wurtzite-derived Mg<sub>2</sub>PN<sub>3</sub>
functional: evGW@r2SCAN
theoretical band-gap energy: 6.03 eV
observed: optical gap = 5.0 eV (at an unstated temperature, by diffuse reflectance spectroscopy)

tetragonal MgHg<sub>2</sub>ZnS<sub>4</sub> in I-42m
functional: DD-r2SCANH
theoretical band-gap energy: 2.15 eV

tetragonal ScGaAl<sub>2</sub>N<sub>4</sub> in P4mm
functional: mBJ
theoretical band-gap energy: 1.70 eV

NiGe in P4/nmm, -4.5% biaxial strain in the (110) plane
functional: LDA
theoretical band-gap energy: 0.00 eV

tetragonal Mg<sub>2</sub>AgInSe<sub>4</sub> in I-42m, at 2 GPa
functional: HSE
theoretical band-gap energy: 2.30 eV

rhombohedral BaSnS<sub>3</sub> in R-3c
functional: MS2
theoretical band-gap energy: 0.48 eV

hexagonal YNiSb in P6<sub>3</sub>/mmc
functional: HSE
theoretical band-gap energy: 0.00 eV

CsVSe2 in C2/c
functional: GGA-PBEsol
theoretical band-gap energy: 0.00 eV